Calculated properties

Crystal, Symmetry, System, expt., Method, Remark, Result
SrPtIn, P213, "(001) surface, 10.5 Å film", -, DFT-LDA, -, electron work function 3.84 eV
CaIn3, P63/mmc, "neutral Ca-on-In antisite, 24-atom cell", -, hybrid DFT (HSE06), -, N(E) within ~0.4 eV of EF 0.449 states/eV per atom
Mo2CoNi, I4/mmm, "(100) surface, 3.7 Å film", -, DFT (r2SCAN), -, net magnetization 0.03 Bohr magnetons per atom
β-SbO2, C2/c, "(001) surface, 9.1 Å film", -, DFT (PBEsol), -, surface energy per unit area 1.29 J/m2
cubic BaZrO3, -, "P on the O site, 1/24 substitution", "undoped BaZrO3 (Pm-3m): band gap 4.97 eV (powder, 295 K, diffuse reflectance)", DSH, doubtful, calculated largest gap near EF 2.187 eV
cubic Ca3NTe, Pm-3m, -, -, DFT (r2SCAN), -, N(E) within ~0.4 eV of EF 0.366 states/eV per atom
BaLa8Ir4, C2/m, "(110) surface, 8.2 Å film", -, DFT (r2SCAN), doubtful: it includes the strain energy of another functional's geometry, surface energy per unit area 0.82 J/m2
antifluorite Li2S, Fm-3m, "(110) surface, 16.0 Å film", -, HSE06@PBE, -, ionization potential 6.10 eV